Simulation summary

Ga16W2O24Se3S (Pm) | HSE06+D3 | volume 12 Å3/atom
half-Heusler HfRhSb (F-43m) | optB86b-vdW | volume 20 Å3/atom
LiBiO2 (P21/c) | r2SCAN+rVV10 | volume 14 Å3/atom; vs measured: LiBiO2 (Ibam): volume = 14.51 Å³/atom (diffraction)
V2Os7C (P-3m1) | r²SCAN | volume 13 Å3/atom
TaSe2 (R-3m) | optB86b-vdW | volume 24 Å3/atom; vs measured: TaSe2 (P63/mmc): volume = 21.58 Å³/atom (diffraction)
La3Au3BiSb3 (R3c) | HSE06 | volume 27 Å3/atom
Sc3TaC2N2 (R-3m) | r²SCAN | volume 12 Å3/atom
Cu7Be6 (I4/mmm) | r²SCAN | volume 10 Å3/atom
Na3Li2Cu3Ti4O12 (C2/m) | r2SCANh | volume 11 Å3/atom
YScSe3 (Pnma) | r²SCAN | volume 24 Å3/atom
AlTi2AsO8 (C222) | HSE06 | volume 11 Å3/atom
WOBr4 (I4) | r²SCAN | volume 28 Å3/atom
Hg3IrO6 (R-3) | r²SCAN | volume 15 Å3/atom
ZnGaAl2 (R3m) | r2SCAN+rVV10 | volume 16 Å3/atom
MgBe2S3 (Imm2) | HSE06 | volume 17 Å3/atom
ordered AuIn0.5Al0.5Te2 (I-4) | r²SCAN | volume 32 Å3/atom
Cu3Mg4Hg4Ga3Te14 (C222) | r²SCAN | volume 31 Å3/atom
Co3Ge2As (P-62m) | r²SCAN | volume 14 Å3/atom
ScHfPS2 (P3m1) | r²SCAN | volume 22 Å3/atom
TlCd4O4 (I4/m) | PBEsol | volume 15 Å3/atom
CsCl-type ScCo | r²SCAN | volume 15 Å3/atom; vs measured: volume = 15.55 Å³/atom (diffraction)
TiNb2WO8 (C2/m) | optB86b-vdW | volume 11 Å3/atom
Mg2AlTaO6 (R3) | HSE06 | volume 10 Å3/atom
Mo2BC (Cmcm) | r²SCAN | volume 10 Å3/atom
NaLiYScSeS3 (R3m) | r²SCAN | volume 22 Å3/atom
Pb3MgS4 (I4/mmm) | r2SCAN+rVV10 | volume 24 Å3/atom
ordered LiMg0.5Cd0.5Bi (P-4m2) | r2SCAN+rVV10 | volume 26 Å3/atom
LiCaBr5 (Pnma) | r²SCAN | volume 31 Å3/atom
LiPtRhO4 (Imma) | r²SCAN | volume 11 Å3/atom
AlSe (P63/mmc) | r2SCAN+rVV10 | volume 25 Å3/atom
Rb2HgGe (C2/m) | r2SCAN+rVV10 | volume 39 Å3/atom
Be2GeO4 (I-42d) | r²SCAN | volume 9 Å3/atom